Al5N2AsSb2 (Cm) by PET-MAD-S 1.6 (machine-learned potential) => average volume per atom 18.5 A^3/atom
Sn2Ge2STe3 (R3m), +1.5% biaxial strain in the (0001) plane by PET-OMat-S (machine-learned potential) => average volume per atom 29.2 A^3/atom
TaO2F (Imma) by PBEsol => average volume per atom 15.2 A^3/atom
K2TlVSe4 (I-42m) by PET-OMat-S+D3(BJ) (machine-learned potential) => average volume per atom 29.3 A^3/atom
K5AuO2Te (P4/mmm) by BLYP => average volume per atom 32.2 A^3/atom
3R-WSe2 (R3m), -0.5% biaxial strain in the (0001) plane by vdW-DF2 => average volume per atom 23.3 A^3/atom; vs observed: unstrained WSe2 (P63/mmc): volume 20.26 Å³/atom (diffraction)
Cd2Si2PSbAs2 (C2), -1% uniaxial strain along [010] by r2SCAN0 => average volume per atom 24.2 A^3/atom
Co3Si2 (R-3m) by MACE-MPA-0 (machine-learned potential) => average volume per atom 12.0 A^3/atom
Ga2SbN2As (P3m1) by r2SCAN => average volume per atom 17.2 A^3/atom
PtRh (Pmmn) by vdW-DF-cx => average volume per atom 14.4 A^3/atom
NaYAs2O7 (C2), -2% uniaxial strain along [100] by r2SCAN => average volume per atom 14.3 A^3/atom
HfO2 (P4_2/nmc), at 7.5 GPa by LDA => average volume per atom 10.3 A^3/atom; vs observed: HfO2 (P21/c) at ambient pressure: volume 11.53 Å³/atom (diffraction)